| Compound | Symmetry | Case | measured | Method | Remark | Result |
|---|---|---|---|---|---|---|
| RbAgH2Br4 | I222 | - | - | PBEsol | doubtful | hole conductivity effective mass (directional harmonic mean) 1.699 m0 |
| MnRu3Ga2 | P-3m1 | - | - | PBEsol | - | total magnetic moment per atom 0.4 μB/atom |
| Ca4GeS5 | I4 | - | - | HSE06 | doubtful: it includes the strain energy of another functional's geometry | enthalpy of formation -1.8 eV atom⁻¹ |
| Ti5Ag | #187 | - | - | PBEsol | doubtful | ρλ figure of merit for c-axis transport 75.74 10⁻¹⁶ Ω m² |
| BaInGaTe4 | P-42m | - | - | r2SCAN | without LO-TO splitting | top zone-centre optical mode 216 cm^-1 |
| cubic indium phosphide | #216 | -2.25% (110) biaxial strain | unstrained InP (F-43m): band gap 1.34 eV (298 K) | LDA (VWN) | - | computed Eg (direct) 0.390 eV |
| cinnabar-type CdTe | P3121 | - | CdTe (F-43m): volume 34.01 Å³/atom (diffraction) | Stillinger-Weber (force field) | - | volume per atom 33 Å3/atom |
| ordered Mg0.5Zn0.5Te | #115 | -1.2% uniaxial deformation along [001] | - | PET-MAD-S 1.6 (machine-learned potential) | - | volume per atom 31 Å3/atom |
| BaSrAg2Ga2 | P-3m1 | - | - | r2SCAN | - | average DOS within approximately ±0.2 eV of the Fermi level 0.858 states/eV per atom; ħω_p (directional average) 4.476 eV; in-plane Drude plasma frequency 5.080 eV; bulk resistivity × MFP, directional mean 14.76 10⁻¹⁶ Ω m²; ρ0λ within the basal plane 11.54 10⁻¹⁶ Ω m²; ρλ figure of merit for c-axis transport 33.42 10⁻¹⁶ Ω m² |
| HgCd3MgTe5 | #160 | - | - | r2SCAN0 | - | computed Eg (direct) 1.938 eV |
| Zn8S6TeSe | Pm | - | - | evGW0@r2SCAN | - | computed Eg 3.3 eV |
| molybdenum monoarsenide | #187 | -1% uniaxial deformation along [0001] | - | PBEsol+DMFT | - | long-time d-shell moment in the paramagnet (maximum over sites) 0.053 μ_B; largest instantaneous d-electron local moment 1.746 μ_B; mass enhancement m*/m 1.114 |
| 2-manganese tetraphosphide | - | - | - | HSE06 | without LO-TO splitting | top zone-centre optical mode 555 cm^-1 |
| ZrAg2F6 | #162 | - | - | r2SCAN | without LO-TO splitting | top zone-centre optical mode 583 cm^-1 |
| Cd3MgBa2Ge4 | #21 | -1% (001) biaxial strain | - | PET-OMAD-S (machine-learned potential) | - | frequency of the lowest Γ-point optical mode (negative values denote imaginary frequencies) 30.59 cm^-1 |
| rhombohedral BaTiO3 | R3m | - | BaTiO3 (P4mm): Young's modulus 110 GPa (298 K, poled ceramic); BaTiO3 (tetragonal, P4mm): shear modulus 67 GPa (293 K, polycrystal average from single-crystal data) | PBEsol | - | G_VRH 60.01 GPa; polycrystalline Young's modulus (Hill) 155.1 GPa; C11 268.0 GPa; C12 80.07 GPa; C13 43.82 GPa |
| CdNa2F6 | #225 | - | - | HSE06 | doubtful: a missing or small moment may come from starting with too little spin, or none | average DOS within approximately ±0.2 eV of the Fermi level 0.657 states/eV per atom |
| SnIn2AgAu2 | #115 | -0.75% (001) biaxial strain | - | r2SCAN | - | average DOS within approximately ±0.2 eV of the Fermi level 0.334 states/eV per atom; average in-plane normal stress (+ tensile, − compressive) -0.309 GPa |
| Bi2Se2IBr | #6 | +2.4% uniaxial deformation along [001], cell otherwise fixed | - | MACE-MPA-0+D3(BJ) (machine-learned potential) | without LO-TO splitting | top zone-centre optical mode 173 cm^-1 |
| GaAlIn2Se4 | #1 | - | - | WC | doubtful: it includes the strain energy of another functional's geometry | enthalpy of formation -0.5 eV atom⁻¹ |
| AgPd4Sr | #216 | - | - | r2SCAN | - | unit-cell edge length a 7.620 angstrom; density 9.327 g/cc; average nearest-neighbor distance ⟨dNN⟩ 2.842 angstrom |
| ilmenite lithium niobate | - | - | highest zone-centre phonon 738 cm⁻¹ (powder, Raman scattering) | HSE06 | without LO-TO splitting | top zone-centre optical mode 810 cm^-1 |
| IrTa2Ti | #131 | - | - | PBEsol | - | volume per atom 16 Å3/atom |
| GaNiLa2 | #160 | - | - | PBEsol | - | average DOS within approximately ±0.2 eV of the Fermi level 0.919 states/eV per atom; mean Fermi speed 3.005 10⁵ m/s; G_VRH 25.70 GPa; polycrystalline Young's modulus (Hill) 61.80 GPa; C11 99.43 GPa; C12 37.15 GPa |
| ordered Rb1.5K0.5Se | #115 | - | - | PET-MAD-S 1.6 (machine-learned potential) | - | C44 5.57 GPa; ν (Hill average) 0.307; longitudinal sound speed in the polycrystalline material 2.849 km/s; transverse elastic wave velocity in the polycrystal 1.503 km/s; Debye temperature (elastic) 144.1 K |
| hafnium germanate | #31 | - | HfGeO4 (I41/a): bulk modulus 242 GPa | PBEsol | - | compression modulus 224 GPa |
| scheelite-type silver pertechnetate | - | - | - | PBEsol | without LO-TO splitting | top zone-centre optical mode 866 cm^-1 |
| Al2RaBr6 | #146 | - | - | HSE06+D3(BJ) | - | conduction-band effective mass 1.64 m0 |
| AgBa2As | #166 | - | - | LDA | - | enthalpy of formation -0.6 eV atom⁻¹ |
| orthorhombic yttrium indium oxide | - | +1.6% (010) biaxial strain, out-of-plane dimension fixed | unstrained YInO3 (P63cm): band gap 3.8 eV (powder, diffuse reflectance edge) | HSE06 | - | computed Eg 4.0 eV |
| ordered HgSe0.5Te0.5 | #156 | - | - | PBEsol | - | frequency of the lowest Γ-point optical mode (negative values denote imaginary frequencies) 15.27 cm^-1; lattice thermal conductivity (κxx + κyy + κzz)/3 at 300 K 0.638 W/m-K; phonon thermal conductivity perpendicular to the c-axis at 300 K 0.614 W/m-K; isotopically pure lattice thermal conductivity κ_pure at 300 K, averaged over x, y and z 0.639 W/m-K |
| CdLiRbO2 | #12 | +3% (001) biaxial strain, out-of-plane dimension fixed | - | r2SCAN | - | frequency of the lowest Γ-point optical mode (negative values denote imaginary frequencies) 50.78 cm^-1; mean electronic dielectric constant ε∞ 3.540; n∞ (orientational average) 1.881 |